DFT results

ordered SnS1.75Se0.25 in #1, neutral vacant S site (Va_S) (site 3 of 7), 24-atom cell, μi = μi(pure element)
functional: SevenNet-l3i5+D3(BJ) (machine-learned potential)
E_form: 1.7 eV

Al2C3Zr5 in #166
functional: DFT (PBEsol)
remark: doubtful: it relaxed to a cell whose proportions differ from the given one's by over 8%
density of states within about 0.4 eV of the Fermi energy: 0.359 states/eV per atom

GeSb2Se2Te2 in R-3m, (0001) surface, 13.0 Å film
functional: DFT (PBE)
remark: doubtful: it includes the strain energy of another functional's geometry
surface formation energy: 0.2 J/m^2

β-gallium monoselenide in #194
functional: DFT-LDA
V/N: 24 Å³/atom
experimental value: volume = 24.24 Å³/atom (diffraction)

Al2Cl4CrMnO4 in #42, two-dimensional structure, 2-layer-thick film
functional: rVV10
magnetic moment per atom: 0.6 Bohr magnetons per atom

HfO4Sn, (010)-oriented film, ~10 Å thick ({110} of the parent tetragonal lattice)
functional: DFT (PBE)
computed minimum direct band gap: 1.494 eV

ordered LiAgCl1.5Br0.5(11-20) surface in #160, film 9.5 angstroms in thickness
functional: DFT (PBEsol)
ionization potential (IP): 6.2 eV

HfZrSe4 in C2/m, sheet, 1 layer
functional: PET-OMat-S+D3(BJ) (machine-learned potential)
formation energy: -1.2 eV/atom

pyrolusite (manganese(IV) oxide)
functional: CHGNet 0.3.0 (machine-learned potential)
remark: not the ground state
V/N: 10 Å³/atom
experimental value: volume = 9.21 Å³/atom (diffraction)

Zr2AlN in P63/mmc, P substituting for N, 1 in 8
functional: DFT (PBE)
unit-cell parameter a: 3.297 Å
c: 14.43 Å
⟨d⟩ from the doped site to its 6 NNs: 2.433 Å
ΔV_atom/V_atom: 2.923 %

cubic tantalum(IV) carbide
functional: DFT (PBEsol)
unit-cell parameter a: 4.440 Å
ρ: 14.64 g/cm3
mean nearest-neighbour distance: 2.220 Å
avg. distance from Ta to its 6 NNs: 2.220 Å
experimental value: a = 4.453 Å (polycrystal, X-ray diffraction), density = 14.53 g/cm³ (NaCl type, theoretical (from lattice))

As2Be2Ca(11-20) surface in #164, film 3.9 angstroms in thickness
functional: HSE06@PBE
computed minimum direct band gap: 2.893 eV

palladium(II) selenite in #11, two-dimensional structure, layer count 1
functional: optB88-vdW
remark: doubtful
electron effective mass: 1.90 m0

ordered Mg0.75Zn0.25SiN2 in #1, neutral N self-interstitial (N_i), 32-atom cell, μi = μi(pure element)
functional: r2SCAN+D3(BJ)-ATM
remark: doubtful: it includes the strain energy of another functional's geometry
E_form: 4.4 eV

ordered InP0.5Sb0.5(11-20) surface in #160, film 8.9 angstroms in thickness
functional: revPBE+D3(BJ)
ionization potential (IP): 4.8 eV

ilmenite-type MgSnO3 in R-3, Al substituting for Sn, 25% Al
functional: DFT (r2SCAN)
unit-cell parameter a: 5.182 Å
c: 14.02 Å
⟨d⟩ from the doped site to its 6 NNs: 1.942 Å
ΔV_atom/V_atom: -3.723 %

Ga2ScAlO6 in P1
functional: DFT (PBEsol)
V/N: 11 Å³/atom

D03 Fe3Ga in Fm-3m, (110) surface, 4.0 Å film
functional: MACE-MPA-0 (machine-learned potential)
surface formation energy: 1.8 J/m^2

AgAl6 in #12, Pb-for-Al substitution (Pb_Al) (next to 2 Ag and 10 Al), x_Pb = 4.17%
functional: DFT-LDA
density of states within about 0.4 eV of the Fermi energy: 0.373 states/eV per atom

AgGaNBr in R3m, (11-20) surface, 5.0 Å film
functional: hybrid DFT (HSE06)
computed minimum direct band gap: 1.805 eV

CaMgTe2 in P3m1, (11-20) surface, 9.5 Å film
functional: DFT (PBEsol)
ionization potential (IP): 5.5 eV

Janus SnSSe in P3m1, sheet, 1 layer
functional: PBE0@PBE
computed minimum direct band gap: 2.896 eV

NiCu4 in C2/m, (001) surface, 10.9 Å film
functional: r2SCAN+rVV10
remark: doubtful: it includes the strain energy of another functional's geometry
surface formation energy: 2.1 J/m^2

AlGaN3Sc(010) surface in #44, film 8.8 angstroms in thickness
functional: hybrid DFT (HSE06)
ionization potential (IP): 5.1 eV